Calculated properties

Fe5Pd (space group No. 187) (in the PdNi5 lattice) was studied in r2SCAN, where its net magnetic moment equals 2.37 μB per atom.

Within PET-OMAD-S (machine-learned potential), Os4Al13 (space group No. 12) is found to have a volume of 15.2 Å³ per atom.

Within PBEsol, Mg2SSe (space group No. 123) (+0.75% uniaxial deformation along [110]) is found to have a volume of 18.9 Å³ per atom.

Ni2PdTiSi4 (space group No. 6) (-3% biaxial strain parallel to (001)) was studied in PET-OMat-S (machine-learned potential), where its volume equals 13.6 Å³ per atom.

Within LDA, Sc2Se2Te (space group No. 160) (-1.5% biaxial strain parallel to (0001)) is found to have a volume of 23.5 Å³ per atom.

TiSi (space group F-43m) (at 12 GPa) was studied in PBEsol, where its volume equals 20.2 Å³ per atom.

PtRu2 (space group No. 164) was studied in PBE, where its density equals 15.24 g/cm³, its mean distance to the nearest neighbour equals 2.637 Å, its lattice constant a equals 2.725 Å, its lattice constant c equals 6.730 Å and its mean distance from the Pt site to its 12 nearest neighbours equals 2.770 Å.

GeSiO4 (space group No. 3) was studied in r2SCAN, where its volume equals 13.1 Å³ per atom.

Within PET-OMAD-S (machine-learned potential), RuPdNi2Si4 (space group Pm) (+0.75% uniaxial strain along [010]) is found to have an energy relative to the unstrained cell of 0.217 meV/atom and a uniaxial stress, positive in tension of 0.702 GPa.

TiGe2O6 (space group No. 5) (-1.5% uniaxial deformation along [001]) was studied in optB88-vdW, where its computed band gap equals 4.07 eV.

Within PBEsol, SbAsNb2O8 (space group No. 1) is found to have a hole mass (harmonic mean over directions) of 1.015 m_e.

Within r2SCAN, diamond (carbon) (-0.5% uniaxial deformation along [110]) is found to have a lowest optical phonon at the zone centre (negative if imaginary) of 1323 cm⁻¹, a mean electronic relative permittivity of 5.772 and a long-wavelength refractive index (mean over directions) of 2.402. In experiments on unstrained C (diamond, Fd-3m), the electronic permittivity is 5.66 and the refractive index is 2.417 (visible light).

Within PBE+U, MoCoEu2O6 (space group No. 71) is found to have a volume of 12.7 Å³ per atom.

potassium trifluorocobaltate(II) (KCoF3) (space group No. 123) was studied in PBEsol, where its density of states within about 0.4 eV of the Fermi level equals 0.692 states/eV per atom and its largest spin moment on one atom equals 2.633 μB. Measurements on KCoF3 (P4/mmm) find an ordered moment of 3.33 μB (powder, for Co, neutron diffraction).

Within BLYP, InAlO3 (space group No. 155) is found to have a mean electron effective mass of 0.28 electron masses.

Ga4TeSe2S (space group No. 156) was studied in PBE+D3(BJ), where its mean electron effective mass equals 0.11 electron masses.

arsenous iodide (AsI3) (space group No. 148) (P = 1 GPa) was studied in r2SCAN+D3(BJ) (remark: doubtful), where its mean electron effective mass equals 0.50 electron masses.

Within PBE, La2Ge (space group No. 194) (remark: doubtful: it includes the strain energy of another functional's geometry) is found to have a formation energy of -0.54 eV per atom.

Within PBEsol, MnCuO2 (space group No. 12) (-1.5% uniaxial deformation along [010]) (remark: doubtful) is found to have a density of states within about 0.2 eV of the Fermi level of 0.097 states/eV per atom, a spin polarisation near the Fermi level of 14.82 % and a uniaxial stress, positive in tension of -3.237 GPa.

Within PBE, W2Si (space group No. 72) is found to have a volume of 14.7 Å³ per atom.

Within PBE, Mn3Pt (space group No. 221) (remark: not the ground state) is found to have a lowest optical phonon at the zone centre (negative if imaginary) of 118.2 cm⁻¹.

Within PBE, Pb4SSe2Te (space group No. 6) is found to have a volume of 37.6 Å³ per atom.

Within PET-OMat-S (machine-learned potential), Ni3CoGe2Si2 (space group No. 6) (+0.75% biaxial strain parallel to (001)) is found to have an energy relative to the unstrained cell of 1.036 meV/atom and a mean in-plane stress, positive in tension of 1.709 GPa.

Mg5PbS2Se4 (space group No. 8) was studied in PBEsol, where its formation energy equals -1.09 eV per atom.

Li2MgSi2O6 (space group R-3) (at 6 GPa) was studied in PBE+D3, where its computed band gap equals 6.30 eV.

Within PBE, CoNi4Si10 (space group R-3m) is found to have a density of states within about 0.4 eV of the Fermi level of 0.241 states/eV per atom.

Within MACE-MPA-0 (machine-learned potential), ScInO3 (space group No. 161) is found to have a volume of 12.6 Å³ per atom.

Within PET-OMat-S+D3(BJ) (machine-learned potential), ZnHgSTe (space group Pmm2) (+4.5% shear strain between [100] and [001]) is found to have a lowest optical phonon at the zone centre (negative if imaginary) of 30.19 cm⁻¹.

Within PBE, NbTaP2 (space group No. 166) is found to have a resistivity times mean free path, ρλ (in the basal plane) of 5.972 10⁻¹⁶ Ω m² and a resistivity times mean free path, ρλ (along c) of 6.076 10⁻¹⁶ Ω m².

Within SevenNet-l3i5 (machine-learned potential), L12 Ni3Fe (space group Pm-3m) (+2% biaxial strain in the (001) plane) is found to have an energy relative to the unstrained cell of 5.774 meV/atom and a mean in-plane stress, positive in tension of 3.991 GPa.

CrAsO4F (space group No. 62) was studied in PBE+U, where its computed gap between filled and empty bands at the mesh's k-points, which can be wider than the band gap (0 if under 0.1 eV) equals 0.56 eV.

zirconium orthogermanate (ZrGeO4) (space group No. 119) was studied in rigid-ion Morse (force field) (remark: doubtful: it relaxed to a cell whose proportions differ from the given one's by over 8%), where its elastic constant C44 equals 60.75 GPa, its Poisson's ratio (Hill average) equals 0.331, its longitudinal speed of sound in a polycrystal equals 7.996 km/s, its transverse speed of sound in a polycrystal equals 4.020 km/s and its elastic Debye temperature equals 581.1 K.